| Crystal | Symmetry | Case | Theory | Result | observed |
|---|---|---|---|---|---|
| potassium hexafluoroaurate(V) | R-3, rhombohedral | - | r²SCAN | net magnetization 0.00 μB/atom | - |
| Li3MnNH2 | P4/nmm, tetragonal | - | r2SCAN+rVV10 | max. atomic moment 3.49 μB; magnetization 0.00 T; magnetic energy difference ΔE = E_other − EFM (lowest-energy other order) -927.6 meV per magnetic atom | - |
| PrNi5 | P6/mmm, hexagonal | - | r²SCAN | volume per atom 13.9 Å³/atom | volume = 14.17 Å³/atom (diffraction) |
| NiMnTe2 | P-3m1, trigonal | - | r²SCAN | theoretical VBM–CBM gap 0.00 eV | - |
| Hg3(AsO4)I | Cc, monoclinic | - | HSE06+D3 | net magnetization 0.00 μB/atom | - |
| iron dihydroxide | Cc, monoclinic | - | r2SCAN+rVV10 | net magnetization 0.00 μB/atom | - |
| ZnInGaSe4 | I-4, tetragonal | - | r2SCANh | net magnetization 0.00 μB/atom | - |
| IrSiB2P5 | P1 | - | PBE | E_form -0.38 eV/atom | - |
| TlCuTe | P63/mmc, hexagonal | - | r2SCAN+rVV10 | volume per atom 27.1 Å³/atom | - |
| LiAlSe2 | I-42d | - | DD-RSH-CAM with spin-orbit coupling | theoretical VBM–CBM gap 4.59 eV | LiAlSe2 (Pna21): band gap = 3.6 eV (powder, optical band gap) |
| TiNb2Sn | P42/mmc | - | r²SCAN | max. atomic moment 0.72 μB; magnetization 0.20 T; magnitude of the spin polarisation P at the Fermi energy 12 %; magnetic energy difference ΔE = E_other − EFM (lowest-energy other order) 8 meV per magnetic atom | - |
| BaSr2Ag3P3 | P63/mmc | - | r²SCAN | E_form -0.89 eV/atom | - |
| Cu2Hg2Se2IBr | Pmma | - | HSE06+D3 | volume per atom 25.7 Å³/atom | - |
| Te6BrCl2 | Cm, monoclinic | start: r²SCAN | G₀W₀@r2SCAN | G0W0-corrected r2SCAN minimum direct band gap 1.15 eV; difference between the direct and fundamental band gaps (G0W0 from r2SCAN) 0.09 eV | - |
| CdCrF4 | P21/c | start: HSE06 | spin-polarised G₀W₀@HSE06 (with PBE+U's spin-orbit coupling added) | HSE06+G0W0 band gap with spin-orbit coupling 3.97 eV; energy separation between spin-up and spin-down conduction band minima from one-shot GW on HSE06 with spin-orbit interaction 0.09 eV; E(lowest empty d) − E_CBM (G₀W₀/HSE06 + SOC) 2.22 eV | - |
| LiTiVO4 | P4122 | metal: Li, role: anode | r²SCAN | average voltage vs. Li down to 0.05 V 0.56 V; specific capacity Q for Li at potentials ≥ 0.05 V 1000 mAh/g; volumetric change when discharged against lithium to a 0.05 V cut-off 65 % | - |